Simulation summary

HSE06 predicts that half-Heusler FeTaSb (space group F-43m, cubic) has a calculated direct gap Eg,dir of 2.468 eV.
PBEsol predicts that fluorite-type strontium dichloride ((110) in-plane biaxial strain of +1%) has a ρ_calc of 3.155 g/cc, an average nearest-neighbor distance ⟨dNN⟩ of 2.991 Å, a shortest bond length from Cl to its first coordination sphere of 2.991 Å, a first-shell Cl bond distance (max.) of 3.017 Å and an out-of-plane strain normal to (110) of -1.016 %. Experiment gives unstrained SrCl2 (fluorite, Fm-3m) a density of 3.052 g/cm³ (300 K, X-ray).
PBEsol predicts that wurtzite boron monophosphide has a static dielectric constant ε0 of 9. Experiment gives BP (phase not stated) a static permittivity of 11 (zero frequency).
SevenNet-l3i5 (machine-learned potential) gives MoVNb (space group I4mm, tetragonal) a K0 of 186 GPa. When MoVNb (alloy, Im-3m) is measured, the bulk modulus is 223.1 GPa (from elastic constants measured by in-situ neutron diffraction).
GW (G₀W₀@PBEsol) predicts that TiSiC2 (space group P-4m2) has a calculated direct gap Eg,dir of 1.106 eV.
LDA (VWN) predicts that δ-Ni2Al3 ([0001] axis strained by +3%, remaining dimensions unchanged) has a N(E) within ~0.2 eV of EF of 0.266 states/eV per atom.
SevenNet-0 (machine-learned potential) gives IrNb (space group Pmma, orthorhombic) a volume of 16 Å^3/atom. In the lab, IrNb (P4/mmm) shows a volume of 15.66 Å³/atom (diffraction).
PBEsol gives AlCuRu (space group F-43m, cubic) a length of lattice vector a of 5.610 Å, a ρ_calc of 7.209 g/cc and an average nearest-neighbor distance ⟨dNN⟩ of 2.429 Å.
PBEsol gives tantalum monophosphide (TaP) (space group I4_1md, tetragonal) (remark: without LO-TO splitting) an ω_max(Γ) of 410 cm-1. As measured, it has a highest zone-centre phonon of 411 cm⁻¹ (single crystal, Raman at room temperature).
PBEsol predicts that Ru2CaP2 (space group I4/mmm, tetragonal) has a 300 K lattice-scattering resistivity in the basal plane of 17.73 micro-ohm cm, a ρph(300 K) along c of 12.35 micro-ohm cm, an electron-phonon coupling strength λ of 0.248 and a mean free path le of conduction electrons at 300 K of 11.72 nm.
PET-OMat-S (machine-learned potential) predicts that ZrO2 (space group P42/nmc) has a volume of 12 Å^3/atom. In experiments on it, the volume is 11.13 Å³/atom (diffraction).
rSCAN predicts that Rb3KF4 (space group Pm-3m) has an enthalpy of mixing ΔH_mix from the Fm-3m end members KF and RbF of 11.39 meV/atom.